Calculated properties

| Formula | Space group | lab value | Theory | Remark | Formation energy [eV/atom] |
|---|---|---|---|---|---|
| monoclinic Nb2ZrVB3 | Cm | - | HSE06 | - | -0.49 |
| triclinic SrCaAg2O4 | P-1 | - | LDA | doubtful: it includes the strain energy of another functional's geometry | -1.79 |
| triclinic ZnAl2SeTe3 | P1 | - | PET-OMat-S (machine-learned potential) | - | -0.55 |
| orthorhombic Ni2CuAl | Pmmm | Ni2CuAl (alloy, Pm-3m): formation enthalpy = -155.6 kJ/mol (high-temperature direct reaction calorimetry) | r2SCAN | - | -0.36 |
| tetragonal CrNi5 | P4/mmm | - | HSE06 | doubtful: it includes the strain energy of another functional's geometry | 0.18 |
| rhombohedral Mg2LaAu4Zn | R-3m | - | PBEsol | - | -0.56 |
| orthorhombic Pu2Pt | Pnma | - | r2SCAN | doubtful: it includes the strain energy of another functional's geometry | -0.75 |
| monoclinic Cu2Nb8O21 | C2/m | - | r²SCAN+D3(BJ) | - | -2.66 |